* hcp Cr: PBEsol+DMFT largest lasting magnetic moment of any d shell in the paramagnetic regime 0.344 μB, max. instantaneous d moment 2.023 μB, quasiparticle mass enhancement factor m*/mb 1.365
* Zr2RuGe2 (space group #127): HSEsol electronic density of states near the Fermi level (within about 0.2 eV) 0.229 states/eV per atom
* NaO4Cl (space group P42/nmc): MACE-MPA-0 (machine-learned potential) E_f -0.7 eV/atom; vs experiment: NaO4Cl (Cmcm): formation enthalpy -386 kJ/mol (298 K)
* LaAgTiO4 (space group #129), pressure: 9 GPa: DFT (PBEsol) volume 12 Å³ per atom; vs experiment: LaAgTiO4 (P4/nmm) at ambient pressure: volume 13.31 Å³/atom (diffraction)